AlLaGe (P-6m2) / DFT-HSE06 / electronic DOS in a window of about ±0.2 eV centered on the Fermi energy 0.158 states/eV per atom
Zn<sub>2</sub>SrGe<sub>2</sub> (P-3m1) / DFT-PBEsol / ρ<sub>ph</sub>(300 K) in the ab plane 29.17 μΩ·cm / ρ<sub>ph</sub>(300 K) along c 60.72 μΩ·cm / EPC constant λ 0.714 / electron mean free path λ (300 K) 4.382 nm [measured: Zn2SrGe2 (I4/mmm): resistivity 53.6 μΩ cm (single crystal, in the basal plane, 295 K, four-probe)]
Bi<sub>3</sub>Mg<sub>4</sub>Sr<sub>2</sub>Sb (Amm2) / DFT-r2SCAN / theoretical energy gap 0.50 eV
SrAg2Se2 (P-3m1) / N12 / elastic-constant Debye temperature T<sub>D</sub> 208.4 K
In<sub>2</sub>TeSe (Cm), +3% uniaxial strain along [010] / optB88-vdW (remark: doubtful: it relaxed to a cell whose proportions differ from the given one's by over 8%) / min. optical phonon freq. at Γ (imag. as negative) 46.24 cm^-1
C54-TiSi<sub>2</sub>, +1.2% uniaxial strain along [001] / r²SCAN+rVV10 / electronic DOS in a window of about ±0.2 eV centered on the Fermi energy 0.353 states/eV per atom / direction-averaged Drude plasma frequency 5.320 eV / directionally averaged resistivity–mean free path product 11.93 10⁻¹⁶ Ω m² / uniaxial stress (tension positive) 4.669 GPa [measured: unstrained TiSi2 (Fddd): plasma energy 4.2 eV (Drude fit to optical constants)]
AlAgTi<sub>6</sub> (P-6m2) / DFT-r2SCAN (remark: doubtful: the average over energy may be far from the value at the Fermi level itself, and can even change the other way) / electronic DOS in a window of about ±0.2 eV centered on the Fermi energy 1.398 states/eV per atom
Pd<sub>6</sub>GeSi<sub>2</sub> (P-6) / AM05 / formation energy -0.74 eV per atom
KRbMgZn2Se4 (Cm) / SevenNet-l3i5 (machine-learned potential) / bulk modulus B 26 GPa
ZnIrLa (P-6m2), +1.6% uniaxial strain along [1-100] / HSEsol / min. optical phonon freq. at Γ (imag. as negative) 66.40 cm^-1
MgCoMn3O8 (P63mc) / SevenNet-l3i5 (machine-learned potential) (remark: not the ground state) / bulk modulus B 128 GPa
LiRbS (P-6m2) / SCAN+rVV10 / mean atomic volume 24.5 Å3/atom [measured: LiRbS (P4/nmm): volume 23.67 Å³/atom (diffraction)]
Al<sub>4</sub>BaGe<sub>2</sub>Si (P4/mmm) / DFT-PBEsol / bulk modulus B 49 GPa
AlGe<sub>2</sub>Sb (I-42d) / MS1 / mean atomic volume 26.5 Å3/atom
Sr<sub>2</sub>Ba<sub>2</sub>P<sub>2</sub>O (I4/mmm), -1% biaxial strain in the (001) plane / SevenNet-0+D3(BJ) (machine-learned potential) (remark: without LO-TO splitting) / highest-frequency Γ mode without LO–TO splitting 314 cm^-1
PtNi2Co3 (P4/mmm) / BEEF-vdW / magnetic moment 1.16 Bohr magnetons per atom